DFT-PBEsol predicts that ordered Mg₀.₂₅Hg₀.₇₅S (P4̄m2) has an incompressibility of 59 GPa.
SevenNet-0 (machine-learned potential) gives Ag₃TeF (R3) an incompressibility of 18 GPa.
DFT-HSE06 gives AlNbO₄ (F4̄3m) an incompressibility of 103 GPa.
DFT-PBEsol gives Ca₃MgAsSe₂Cl (Immm) an incompressibility of 49 GPa.
SevenNet-l3i5+D3(BJ) (machine-learned potential) predicts that chalcopyrite LiGaSe₂ has an incompressibility of 39 GPa.
DFT-PBEsol gives WRuNi₂ (I4/mmm) an incompressibility of 292 GPa.
PET-MAD-S 1.6 (machine-learned potential) gives ordered Mg₀.₆Zn₀.₄Se (I4̄m2) an incompressibility of 52 GPa.
MACE-MPA-0 (machine-learned potential) predicts that Ga₂SeTe₂ (Cc) has an incompressibility of 25 GPa. In experiments on Ga2SeTe2 (defect zincblende, periodic 2D vacancy structures, F-43m), the bulk modulus is 45 GPa (powder, 300 K, high-pressure X-ray diffraction in diamond anvil cell).
SevenNet-l3i5 (machine-learned potential) gives In2Al2As3Sb (Cm) an incompressibility of 54 GPa.
DFT-PBEsol gives Sc₂TiZnC (P4/mmm) an incompressibility of 117 GPa.
DFT-HSE06 predicts that MgCu₄Al (F4̄3m) has an incompressibility of 104 GPa.
PET-OMAD-S (machine-learned potential) predicts that MgSiO₃ ilmenite has an incompressibility of 197 GPa. Experiment gives it a bulk modulus of 210 GPa (ilmenite, 298 K, adiabatic).